DFT results

- KSbO3 (space group R-3): GGA-PBE cell length a 5.480 angstrom, lattice constant c 18.59 angstrom, mass density 4.304 g/cc, ⟨d<sub>NN</sub>⟩ 2.146 angstrom, min. Sb–1NN distance 2.029 angstrom, first-shell Sb bond distance (max.) 2.048 angstrom [experiment: a = 5.361, c = 18.211 Å (diffraction)]
- Fe (space group I4/mmm): AM05 DOS within ~0.4 eV of E<sub>F</sub> 1.387 states/eV per atom, largest local spin magnetic moment μ<sub>spin</sub> 1.038 μB [experiment: Fe (γ (fcc)): ordered moment = 0.7 μB (for Fe, precipitates in fcc copper, 1.5-4.6 K, neutron diffraction)]
- Fe7Co (space group C2/m): GGA-PBE cell volume per atom 11.5 Å3/atom
- RuCoIr<sub>2</sub>Si<sub>8</sub> (space group No. 10), +3% strain applied along the [010] axis: GGA-PBE first-shell Ru bond distance (max.) 2.485 angstrom, mean lateral strain ε<sub>lat</sub> -1.270 %
- BiSbSe3 (space group Cc), +1% biaxial strain in the (100) plane: PET-OMAD-S (machine-learned potential) (remark: doubtful: it relaxed to a cell whose proportions differ from the given one's by over 8%) strain energy per atom 0.967 meV atom⁻¹, mean in-plane stress (negative in compression) 0.483 GPa
- Ga<sub>3</sub>P<sub>2</sub>N (space group No. 36), +2.4% strain applied along the [001] axis: MACE-MPA-0 (machine-learned potential) strain energy per atom 4.395 meV atom⁻¹, uniaxial stress σ (positive in tension) 3.371 GPa
- InTe (space group P63/mmc): PET-MAD-S 1.6+D3(BJ) (machine-learned potential) (remark: without LO-TO splitting) ω<sub>max</sub>(Γ) 208 cm⁻¹
- ordered Ga<sub>0.25</sub>Al<sub>0.75</sub>N (space group No. 115), -1.2% isotropic strain within the (110) plane: r²SCAN out-of-plane strain normal to (110) 1.225 %
- manganic phosphate (space group No. 63): GGA-PBE cell length a 5.288 angstrom, cell length b 7.804 angstrom, lattice constant c 6.516 angstrom, mass density 3.703 g/cc, ⟨d<sub>NN</sub>⟩ 1.604 angstrom, min. P–1NN distance 1.539 angstrom [experiment: MnPO4 (purpurite, Pnma): density = 3.4 g/cm³]
- Cs<sub>3</sub>Tl<sub>2</sub>Cl<sub>5</sub> (space group No. 123): DFT-LDA calculated band-gap energy 3.28 eV
- Hf<sub>2</sub>Ta<sub>3</sub>CrC<sub>6</sub> (space group No. 8): GGA-PBE net spin moment 0.16 Bohr magnetons per atom
- SbGaNAs (space group Pmm2): GGA-PBE mass density 5.801 g/cc, ⟨d<sub>NN</sub>⟩ 2.244 angstrom, cell length a 3.563 angstrom, cell length b 4.359 angstrom, lattice constant c 5.167 angstrom, mean bond length between the Sb site and its 2 nearest neighbours 2.313 angstrom
- TiSiC<sub>2</sub> (space group No. 160), +3.6% strain applied along the [0001] axis: GGA-PBEsol calculated band-gap energy 1.11 eV
- bct elemental tin (space group No. 139): DFT-LDA DOS within ~0.2 eV of E<sub>F</sub> 0.506 states/eV per atom, average band velocity magnitude at E<sub>F</sub> 15.63 10⁵ m/s
- ordered BiIn<sub>0.5</sub>Ga<sub>0.5</sub>O<sub>3</sub> (space group No. 187): GGA-PBE CBM effective mass 0.39 mₑ
- Mg3Sb2 (space group Pn-3m): HSE06@PBE calculated minimum direct band gap 0.947 eV
- ordered Ge<sub>2.5</sub>Si<sub>0.5</sub>N<sub>4</sub> (space group No. 166), biaxially strained by +2% in the (10-10) plane, cell otherwise fixed: MACE-MPA-0 (machine-learned potential) strain energy per atom 12.56 meV atom⁻¹, mean in-plane stress (negative in compression) 9.693 GPa
- WMoNi<sub>5</sub>Ir (space group No. 38), using the WMoRu<sub>5</sub>Ir cell parameters: BLYP DOS within ~0.2 eV of E<sub>F</sub> 1.040 states/eV per atom
- β-LiPb (space group No. 221), -3.6% strain applied along the [110] axis: r²SCAN DOS within ~0.2 eV of E<sub>F</sub> 0.326 states/eV per atom, average band velocity magnitude at E<sub>F</sub> 14.44 10⁵ m/s, strain energy per atom 2.063 meV atom⁻¹, uniaxial stress σ (positive in tension) -1.736 GPa
- ordered Sn<sub>0.5</sub>Ge<sub>0.25</sub>Si<sub>0.25</sub>O<sub>2</sub> (space group No. 47): r²SCAN formation energy -1.96 eV/atom
- β-bismuth(I) iodide: rVV10 (remark: without LO-TO splitting) ω<sub>max</sub>(Γ) 123 cm⁻¹ [experiment: highest zone-centre phonon = 115 cm⁻¹ (polarised Raman at room temperature)]
- Bi-2212 (Bi<sub>2</sub>Sr<sub>2</sub>CaCu<sub>2</sub>O<sub>8</sub>) (space group No. 139): SevenNet-l3i5 (machine-learned potential) (remark: doubtful: it includes the strain energy of another functional's geometry) formation energy -1.65 eV/atom
- NbN (space group Fm-3m): r²SCAN+rVV10 cell volume per atom 11.0 Å3/atom [experiment: volume = 10.52 Å³/atom (diffraction)]
- Be<sub>3</sub>HgS<sub>2</sub>Te<sub>2</sub> (space group No. 160): GGA-PBE elastic constant C<sub>13</sub> 32.94 GPa, elastic constant C<sub>33</sub> 132.2 GPa, elastic constant C<sub>44</sub> 28.93 GPa